Computed values

## rock-salt CaO (space group Fm-3m), +1.6% biaxial strain in the (111) plane, other dimensions held
r2SCAN+D3(BJ)-ATM results
remark: without LO-TO splitting
highest phonon wavenumber at q = 0 (without LO–TO splitting): 268 cm^-1
observed: unstrained CaO (Fm-3m): highest zone-centre phonon = 295 cm⁻¹ (infrared dielectric response)

## CsK3Zn2Se4 (space group Cm, No. 8)
PET-MAD-S 1.6 (machine-learned potential) results
remark: without LO-TO splitting
highest phonon wavenumber at q = 0 (without LO–TO splitting): 221 cm^-1

## AlTlBi2 (space group I-42d, No. 122)
SevenNet-0 (machine-learned potential) results
remark: without LO-TO splitting
highest phonon wavenumber at q = 0 (without LO–TO splitting): 233 cm^-1

## MgGeO3 (space group C2/m, No. 12)
r2SCAN results
remark: without LO-TO splitting
highest phonon wavenumber at q = 0 (without LO–TO splitting): 849 cm^-1
observed: MgGeO3 (R-3): highest zone-centre phonon = 722 cm⁻¹ (powder, Raman and infrared spectroscopy)

## SrGeF6 (space group Fm-3m, No. 225), -1.2% biaxial strain in the (111) plane
r2SCAN results
remark: without LO-TO splitting
highest phonon wavenumber at q = 0 (without LO–TO splitting): 664 cm^-1

## ZrMoS3Te (space group P3m1, No. 156), at 4 GPa
r2SCAN+D3(BJ) results
remark: without LO-TO splitting
highest phonon wavenumber at q = 0 (without LO–TO splitting): 453 cm^-1

## CsHS (space group P21/m), +1% biaxial strain in the (010) plane
r2SCAN results
remark: without LO-TO splitting
highest phonon wavenumber at q = 0 (without LO–TO splitting): 2660 cm^-1

## NaPt2Se3 (space group R-3m)
r2SCAN results
remark: without LO-TO splitting
highest phonon wavenumber at q = 0 (without LO–TO splitting): 225 cm^-1

## GaSc4InN6 (space group P3m1)
PET-OMAD-S (machine-learned potential) results
remark: without LO-TO splitting
highest phonon wavenumber at q = 0 (without LO–TO splitting): 644 cm^-1

## NbIr (space group P4/mmm), -1.6% biaxial strain in the (110) plane
PET-OMAD-S (machine-learned potential) results
remark: without LO-TO splitting
highest phonon wavenumber at q = 0 (without LO–TO splitting): 213 cm^-1

## Zr2Co (space group I4/mmm, No. 139)
HSE06 results
remark: without LO-TO splitting
highest phonon wavenumber at q = 0 (without LO–TO splitting): 222 cm^-1

## ZrTeHCl (space group R3m, No. 160)
SevenNet-0+D3(BJ) (machine-learned potential) results
remark: without LO-TO splitting
highest phonon wavenumber at q = 0 (without LO–TO splitting): 1210 cm^-1